crystal & symmetry & system & observed & method & remark & result \\
\hline
S2SbTe3Y6 & C2/m, no. 12 & - & - & DFT-PBEsol & - & lowest q = 0 optical phonon frequency ν_opt (minus sign if imaginary) 62.52 cm-1 \\
Ag3Ba3CaPd3Sr2 & C2, no. 5 & - & - & DFT (r2SCAN) & - & heat of formation -0.4 eV atom⁻¹ \\
Se4Te3 & C2/m, no. 12 & neutral missing Se atom (V_Se) (3-fold site), 35 atoms per supercell & - & rVV10 & doubtful: the cells may differ in a second way, such as a distortion that only some of them made, so their differences needn't come from the stated change & DOS near EF (about ±0.4 eV) 0.398 states/eV per atom \\
rock-salt NaCl & Fm-3m & - & volume 22.43 Å³/atom (diffraction) & rev-vdW-DF2 & - & average volume per atom 22 Å^3/atom \\
Sr2MgZn & P4/mmm & (110) surface, 13.7 Å film & - & DFT (r2SCAN) & - & mean NN distance 3.346 Å; film thickness measured between the outermost atomic centers 11.25 Å; shortest interatomic distance d_min 3.201 Å \\
zircon-type CrO4Y (110) surface & - & 5.0 Å thin film & - & BLYP & - & CBM depth below vacuum 4.6 eV \\
Ru-Ir compound Ru3Ir & Pmmn, no. 59 & - & - & r2SCAN-L & - & DOS near EF (about ±0.2 eV) 0.872 states/eV per atom \\
Mn6FeGaN2 & Fm-3m & neutral Ga vacancy, 40-atom cell, from the pure elements & - & DFT (r2SCAN) & - & formation enthalpy 2.6 eV \\
Br2Hf15Te10 & Cm, no. 8 & middle dopant–dopant configuration & - & DFT (r2SCAN) & - & lattice parameter a 15.16 Å; lattice parameter b 11.15 Å; unit cell dimension c 10.72 Å; shortest Br–Br distance 4.341 Å \\
AgCu2BiF8 & I-4 & neutral Cu vacancy (site 1 of 2), 24-atom cell & - & DFT (r2SCAN) & doubtful & calculated electronic gap between occupied and empty levels 0.796 eV \\
magnesium lutetium aluminum oxide MgLuAlO4 & R3m, no. 160 & (11-20) facet, 5.0 Å thin film & - & DFT-PBEsol & - & CBM depth below vacuum 2.2 eV \\
Al4GeMn4Si3 & I4mm, no. 107 & - & - & DFT-PBEsol & - & average volume per atom 14 Å^3/atom \\
gold silver indium antimonide Au2AgInSb & P3m1, no. 156 & neutral Ag-on-Sb antisite defect (Ag_Sb), 30-atom host supercell, chemical potentials taken from the elemental phases & - & hybrid DFT (HSE06) & doubtful: it includes the strain energy of another functional's geometry & formation enthalpy 0.1 eV \\
Zr-Cr-Ti-Mn compound Zr4Cr2Ti5Mn & Amm2, no. 38 & - & - & DFT (r2SCAN) & doubtful: it includes the strain energy of another functional's geometry & heat of formation 0.1 eV atom⁻¹ \\
W-Mn-Ni compound WMnNi2 & I4/mmm, no. 139 & (100) facet, 7.1 Å thin film & - & PBEsol+DMFT & - & largest local d moment surviving at long times in the paramagnet 3.755 μ_B; max. d-shell μ_inst 3.871 μ_B \\
YScC3N6 & Cm & - & - & DFT (r2SCAN) & - & Debye temperature ΘD from the average sound velocity 578.2 K \\